Simulation summary

## orthorhombic LaFeCo [Imma]
GAM results
remark: doubtful: it includes the strain energy of another functional's geometry
enthalpy of formation: 0.19 eV atom⁻¹

## hexagonal TaCoAl [P-62m]
WC results
remark: doubtful: it includes the strain energy of another functional's geometry
enthalpy of formation: -0.39 eV atom⁻¹

## rhombohedral BaSiO3 [R-3m]
TPSS results
remark: doubtful: it includes the strain energy of another functional's geometry
enthalpy of formation: -2.86 eV atom⁻¹
experiment: BaSiO3 (P212121): formation enthalpy -1628 kJ/mol (298 K, calorimetry)

## orthorhombic CoPd7B4 [Amm2]
PET-OMat-S (machine-learned potential) results
enthalpy of formation: -0.07 eV atom⁻¹

## monoclinic Sr2LaNbO6 [C2/m]
DFT-r2SCAN results
enthalpy of formation: -3.33 eV atom⁻¹

## rhombohedral Al2PAs [R-3m]
PET-OMat-S (machine-learned potential) results
enthalpy of formation: -0.28 eV atom⁻¹

## Au2ZnIn3 [Pn-3m]
optB88-vdW results
enthalpy of formation: -0.18 eV atom⁻¹

## rhombohedral HgZnS2 [R3m]
DFT-PBEsol results
enthalpy of formation: -0.46 eV atom⁻¹

## orthorhombic Pt3Ag [Pmm2]
WC results
enthalpy of formation: 0.06 eV atom⁻¹

## hexagonal BaSrZn2Si2 [P-6m2]
DFT-PBEsol results
enthalpy of formation: -0.42 eV atom⁻¹

## tetragonal CsLiHgTe2 [I-4m2]
MS0 results
enthalpy of formation: -0.89 eV atom⁻¹

## trigonal Mo4SeTe7 [P3m1]
rev-vdW-DF2 results
enthalpy of formation: -0.30 eV atom⁻¹